{"formula": "gallium telluride (GaTe)", "case": "isolated sheet", "xc": "PW91", "ionization potential [eV]": 5.26}
{"formula": "ZnCl2", "sg": "I-42d", "case": "(110) surface, 10.3 Å film", "xc": "HSE06@PBE", "ionization potential [eV]": 8.82}
{"formula": "lithium silver fluoride (LiAgF2)", "sg": "Pmn21", "case": "(100) surface, 6.3 Å thick", "xc": "GGA-PBEsol", "ionization potential [eV]": 6.34}
{"formula": "massicot (PbO)", "case": "isolated sheet, 4-layer slab", "xc": "HSEsol", "ionization potential [eV]": 5.39}
{"formula": "aluminum nitride (AlN)", "case": "isolated sheet", "xc": "GGA-PBE", "ionization potential [eV]": 5.32}
{"formula": "Ga2AlP2As", "sg": "P3m1", "case": "(11-20) surface, 7.8 Å thick", "xc": "HSE06@PBE", "ionization potential [eV]": 5.74}
{"formula": "magnesium oxide (MgO)", "case": "slab model of the (10-10) surface, ca. 14 Å thick", "xc": "PBE+D3(BJ)", "ionization potential [eV]": 5.42}
{"formula": "HfO2", "sg": "Pbca", "case": "(001) surface, 10.2 Å film", "xc": "HSE06@PBE", "ionization potential [eV]": 8.43}
{"formula": "rutile-type SiO2", "case": "(110) surface, 9.0 Å thick", "xc": "GGA-PBE", "ionization potential [eV]": 7.72, "lab value": "SiO2 (amorphous): ionisation energy = 9.4 eV"}
{"formula": "Ga2AlAs2Sb", "sg": "Pmn21", "case": "(100) surface, 6.2 Å thick", "xc": "vdW-DF-C09", "ionization potential [eV]": 4.92}
{"formula": "Sc5AlN6", "sg": "C2/m", "case": "(100) surface, 19.9 Å film", "xc": "GGA-PBE", "ionization potential [eV]": 3.37}
{"formula": "La4N2Se3", "sg": "Pnnm", "case": "(100) surface, 14.4 Å thick", "xc": "GGA-PBEsol", "ionization potential [eV]": 3.29}
{"formula": "sodium platinum carbide (Na2PtC2)", "sg": "P-3m1", "case": "(11-20) surface, 4.5 Å thick", "xc": "SCAN", "ionization potential [eV]": 2.95}
{"formula": "ZnGeN2", "sg": "R3m", "case": "(11-20) surface, 8.1 Å film", "xc": "GGA-PBE", "ionization potential [eV]": 5.49}
{"formula": "ordered Mg0.8Zn0.2O", "sg": "C2/m", "case": "(100) surface, 12.9 Å thick", "xc": "r²SCAN+rVV10", "ionization potential [eV]": 4.42}
{"formula": "GeS", "sg": "R3m", "case": "isolated sheet, 2-layer slab", "xc": "rev-vdW-DF2", "remark": "doubtful", "ionization potential [eV]": 6.45, "lab value": "GeS (orthorhombic (GeS-type, Pnma)): ionisation energy = 5.7 eV (photoemission)"}
{"formula": "beta-Y2Si2O7", "sg": "C2/m", "case": "(110) surface, 5.4 Å film", "xc": "PBE0@PBE", "ionization potential [eV]": 7.82}
{"formula": "ordered Mg0.5Zn0.5O", "sg": "R-3m", "case": "(10-10) surface, 5.3 Å thick", "xc": "HSE06@PBE", "ionization potential [eV]": 6.42}
{"formula": "ordered Ga0.8Al0.2P0.2As0.8", "sg": "Imm2", "case": "(100) surface, 8.0 Å thick", "xc": "r²SCAN", "ionization potential [eV]": 5.37}
{"formula": "ordered SnS1.5Se0.5", "sg": "Pm", "case": "isolated sheet, 3-layer slab", "xc": "HSE", "remark": "doubtful", "ionization potential [eV]": 6.73}
{"formula": "ordered NbAs0.5P0.5", "sg": "Imm2", "case": "(010) surface, 3.4 Å thick", "xc": "GGA-PBE", "ionization potential [eV]": 4.80}
{"formula": "ordered ZnS0.6Se0.4", "sg": "R3m", "case": "(11-20) surface, 7.7 Å thick", "xc": "GGA-PBEsol", "ionization potential [eV]": 6.00}
{"formula": "gallium aluminum arsenide (GaAl2As3)", "sg": "Imm2", "case": "(100) surface, 8.0 Å thick", "xc": "PW91", "ionization potential [eV]": 5.17}
{"formula": "ZrSiN2O", "sg": "Cc", "case": "(010) surface, 5.7 Å thick", "xc": "GGA-PBE", "ionization potential [eV]": 6.20}
{"formula": "hafnium selenide (HfSe2)", "case": "isolated sheet", "xc": "DFT-LDA", "ionization potential [eV]": 6.65}
{"formula": "Ge-III", "case": "(001) surface, 7.2 Å slab, dangling bonds saturated with H", "xc": "HSE", "ionization potential [eV]": 5.56}
{"formula": "ordered GeS0.5Se0.5", "sg": "P21/m", "case": "isolated sheet, 1L", "xc": "HSE06@PBE", "ionization potential [eV]": 4.81, "lab value": "GeS0.5Se0.5 (alloy, Pnma): ionisation energy = 5.6 eV (XPS)"}
{"formula": "ordered HfS1.5Se0.5", "sg": "Cm", "case": "isolated sheet, 3-layer slab", "xc": "r²SCAN+D3(BJ)+SOC", "ionization potential [eV]": 6.26}
{"formula": "zirconium sulfide (ZrS2)", "sg": "P63mc", "case": "isolated sheet, 3-layer slab", "xc": "r²SCAN+rVV10", "remark": "doubtful", "ionization potential [eV]": 6.65, "lab value": "ZrS2 (P-3m1): ionisation energy = 6.9 eV (single crystal, (001) face, photoemission threshold)"}
{"formula": "hafnium zirconium sulfide (HfZr2S6)", "sg": "P-3m1", "case": "(0001) surface, 8.7 Å thick", "xc": "r²SCAN", "ionization potential [eV]": 5.69}
{"formula": "calcium cadmium phosphide (CaCd2P2)", "sg": "P-3m1", "case": "(11-20) surface, 4.3 Å thick", "xc": "GGA-PBE", "ionization potential [eV]": 4.69}
{"formula": "GeO2", "sg": "P43212", "case": "(001) surface, 7.3 Å thick", "xc": "HSE06@PBE", "ionization potential [eV]": 9.49}